According to r2SCAN meta-GGA, CsPO3 (Immm) has a volume per atom of 22 Å^3/atom. At the HSE06 hybrid DFT level, GaAuBa4 (P4/mmm) (remark: without LO-TO splitting) shows a highest-frequency Γ mode without LO–TO splitting of 105 1/cm. According to r2SCAN meta-GGA, CaMgSi3 (Pmn21) has a computed electronic band gap of 0.0 eV. At the DFT (PBEsol) level, rock-salt cadmium selenide (-1% isotropic strain within the (001) plane) shows a volume per atom of 22 Å^3/atom. When unstrained CdSe (P63mc) is measured, the volume is 28.05 Å³/atom (diffraction). According to M06-SX, VLa2CdO6 (R-3) has a maximum site-projected spin moment of 0.979 μ_B. At the PET-MAD-S 1.6 (machine-learned potential) level, LaLuO3 (lanthanum lutetium oxide) (P-6m2) shows an elastic constant C44 of 31.68 GPa, a Poisson's ratio (Voigt–Reuss–Hill average) of 0.330, a polycrystalline longitudinal elastic wave velocity vl of 5.008 km s⁻¹, a polycrystalline shear wave velocity of 2.521 km s⁻¹ and a ΘD (elastic) of 310.9 K. At the DFT (PBEsol) level, SnC (P3m1) (+0.8% biaxial strain in the (0001) plane) shows a volume per atom of 16 Å^3/atom. At the r2SCAN meta-GGA level, MnW3 (Fm-3m) shows a net spin moment of 0.4 Bohr magnetons per atom.